- Li3TaO4 in C2/m, No. 12, +2% equibiaxial strain in (001): MACE-MPA-0 (machine-learned potential) volume 10 Å3/atom; vs measured: unstrained Li3TaO4 (C2/c): volume = 9.43 Å³/atom (293 K, diffraction)
- Cs2NaZnF6 in Fm-3m, No. 225, under 4 GPa pressure: HSEsol (remark: without LO-TO splitting) highest-frequency Γ mode without LO–TO splitting 448 1/cm
- Ta2ZrC3 in P4/nmm, No. 129: BEEF-vdW density of states N(E) averaged over approximately EF ± 0.4 eV 0.290 states/eV per atom
- SrIn2I4 in C2/m, at 2 GPa: DFT-HSE06 calculated E_gap 2.7 eV
- MoNi3 in R-3m, No. 166: DFT-HSE06 (remark: doubtful: the cell isn't fully relaxed) net magnetization 0.6 μ_B/atom
- CdBe4SSe4 in I-4m2, No. 119: DFT-PBEsol second-order elastic constant C33 125.4 GPa, second-order elastic constant C44 46.83 GPa, ν_VRH 0.271, polycrystalline longitudinal sound velocity 5.357 km s⁻¹, polycrystalline transverse sound velocity 3.002 km s⁻¹, elastic-constant Debye temperature TD 378.3 K
- W7Ge in Pm-3, No. 200: MACE-MPA-0 (machine-learned potential) (remark: without LO-TO splitting) highest-frequency Γ mode without LO–TO splitting 193 1/cm
- Mn2InGe in P4/mmm: DFT-r2SCAN (remark: doubtful: it relaxed to a cell whose proportions differ from the given one's by over 8%) E_form 0.0 eV per atom
- InGaAlSb3 in Cc, No. 9: r2SCAN+D4 (remark: doubtful: it includes the strain energy of another functional's geometry) E_form -0.2 eV per atom
- CsRb3Ca4As2Sb2 in I4mm: DFT (LDA) (remark: doubtful) hole effective mass mh* harmonically averaged over directions 0.876 m_e
- Hf5GaN4 in I4/m, at 6 GPa: OFR2 volume 13 Å3/atom
- Cd6S5Se in P31m, No. 157: PBEsol+D3 (remark: doubtful: it includes the strain energy of another functional's geometry) E_form -0.7 eV per atom
- Mg2Y3Sn in P-3m1, No. 164: r2SCAN+SOC density of states N(E) averaged over approximately EF ± 0.2 eV 0.604 states/eV per atom
- Be2Hg2Se3Te in R3m, No. 160: DFT-r2SCAN density 6.686 g/cm^3, average nearest-neighbor distance ⟨dNN⟩ 2.394 Å, lattice constant a 4.041 Å, c 41.29 Å, mean distance between the mercury site and the 4 closest atoms 2.697 Å
- SrRh2B2N in I4/mmm, No. 139, under 2.5 GPa pressure: HSEsol calculated E_gap 0.0 eV
- BaAu2P4 in Fddd, No. 70, +1% equibiaxial strain in (010): DFT-r2SCAN (remark: without LO-TO splitting) highest-frequency Γ mode without LO–TO splitting 454 1/cm